First-principles data

PET-OMAD-S (machine-learned potential) run on ordered ZnS₀.₅Te₀.₅ [I-42d] (remark: without LO-TO splitting) finished: highest zone-center phonon = 299 cm⁻¹
PBEsol run on W-Ir-Ru compound W₂IrRu [Cmmm] (remark: without LO-TO splitting) finished: highest zone-center phonon = 210 cm⁻¹
r2SCAN run on Hf₂C (hafnium carbide) [P-31m], at the lattice parameters of Nb₂C (remark: without LO-TO splitting) finished: highest zone-center phonon = 674 cm⁻¹
r2SCAN run on Au₃GaAlSb₅ (gold gallium aluminum antimonide) [R3m], at the lattice parameters of In₃GaAlSb₅ (remark: without LO-TO splitting) finished: highest zone-center phonon = 267 cm⁻¹
PBEsol run on ordered Sn₀.₂₅Si₀.₇₅ [P-3m1], under 4.5 GPa pressure (remark: without LO-TO splitting) finished: highest zone-center phonon = 492 cm⁻¹
r2SCAN run on ordered Ga₀.₅Al₀.₅As₀.₅Sb₀.₅ [Pmm2], under 1.5 GPa pressure (remark: without LO-TO splitting) finished: highest zone-center phonon = 358 cm⁻¹
SevenNet-l3i5 (machine-learned potential) run on AuMnS₂ (gold manganese sulfide) [R-3m] (remark: without LO-TO splitting) finished: highest zone-center phonon = 439 cm⁻¹
PET-MAD-S 1.6 (machine-learned potential) run on ordered YAl₀.₅In₀.₅O₃ [Cm], (100) plane strained biaxially by -2% (remark: without LO-TO splitting) finished: highest zone-center phonon = 771 cm⁻¹
GAM run on Li3SbSe2Te2 [Cmm2] (remark: without LO-TO splitting) finished: highest zone-center phonon = 320 cm⁻¹
PBEsol run on K2Mg2PSb [P4mm] (remark: without LO-TO splitting) finished: highest zone-center phonon = 301 cm⁻¹
r2SCAN run on Cs₂K₂ZnP₂ (cesium potassium zinc phosphide) [R-3m] (remark: without LO-TO splitting) finished: highest zone-center phonon = 414 cm⁻¹
r2SCAN run on K₂AuI (potassium gold iodide) [Fm-3m] (remark: without LO-TO splitting) finished: highest zone-center phonon = 106 cm⁻¹
optB88-vdW run on Sr₂CN₂F₂ [P-3m1], +1% [1-100] uniaxial strain (remark: without LO-TO splitting) finished: highest zone-center phonon = 2067 cm⁻¹
PET-OMat-S (machine-learned potential) run on Hf2Co3Al [R-3m] (remark: without LO-TO splitting) finished: highest zone-center phonon = 446 cm⁻¹
PBEsol run on Al₂TeSSe [Cc], at the lattice parameters of Ga₂TeSSe (remark: without LO-TO splitting) finished: highest zone-center phonon = 458 cm⁻¹
r2SCAN run on V-Pt compound VPt₃ [Pm-3m], +3% axial strain along [001] at fixed cross-section (remark: without LO-TO splitting) finished: highest zone-center phonon = 174 cm⁻¹
HSE06 run on ZrSnO₄ (zirconium tin oxide) [Cmmm] (remark: without LO-TO splitting) finished: highest zone-center phonon = 775 cm⁻¹
HSE12s run on Sr3CaF8 [I4/mmm] (remark: without LO-TO splitting) finished: highest zone-center phonon = 371 cm⁻¹
PET-OMAD-S (machine-learned potential) run on Ba-Sr-In compound Ba₂SrIn [P4mm] (remark: without LO-TO splitting) finished: highest zone-center phonon = 96 cm⁻¹
rVV10 run on selenium tetrafluoride [P2₁], under 0.5 GPa pressure (remark: without LO-TO splitting) finished: highest zone-center phonon = 659 cm⁻¹
r2SCAN run on La-In compound La₇In [Fm-3m] (remark: without LO-TO splitting) finished: highest zone-center phonon = 90 cm⁻¹
HSE06 run on Ba-In-Ga compound BaIn₂Ga₂ [I4/mmm] (remark: without LO-TO splitting) finished: highest zone-center phonon = 210 cm⁻¹
PBEsol run on ilmenite magnesium titanate (remark: without LO-TO splitting) finished: highest zone-center phonon = 702 cm⁻¹; vs experiment: highest zone-centre phonon = 714 cm⁻¹ (powder, 293 K, Raman spectroscopy)
PET-OMAD-S+D3(BJ) (machine-learned potential) run on BaSrCdAs₂ (barium strontium cadmium arsenide) [Cmc2₁] (remark: without LO-TO splitting) finished: highest zone-center phonon = 187 cm⁻¹